Calculated properties

When the (001) surface of NbSi6W2 (No. 69) (6.8 Å thin film) is calculated with GGA-PBE, the calculated E_gap is 0.00 eV. We ran HSE06@PBE on a two-dimensional crystal of ordered In0.5Ga0.5Se (No. 164) (4-layer stack) and found that its calculated E_gap is 1.33 eV. When the (11-20) surface of ordered GaP0.5As0.5 (No. 156) (3.9 Å thin film) is calculated with PBE0@PBE, the calculated E_gap is 3.30 eV. Measurements on bulk GaP0.5As0.5 (alloy, F-43m) find a band gap of 2.05 eV. When the (100) surface of Al2BN3 (No. 36) (8.9 Å thin film) is calculated with DFT-LDA, the calculated E_gap is 2.76 eV. When LiFeI4 (C2/m) is calculated with vdW-DF2, the calculated E_gap is 0.00 eV. When ordered In0.125Ga0.125Al0.75As (No. 1) is calculated with r²SCAN, the calculated E_gap is 1.71 eV. We ran HSE06@PBE on the (010) surface of ordered In0.5Ga0.5N (No. 8) (8.4 Å thin film) and found that its calculated E_gap is 1.73 eV. In experiments on In0.5Ga0.5N (alloy, wurtzite, P63mc), the band gap is 1.75 eV (film, 295 K, optical absorption). When the (11-20) surface of ordered Sc0.5Ga0.5N (No. 156) (8.4 Å thin film) is calculated with HSE03, the calculated E_gap is 2.60 eV.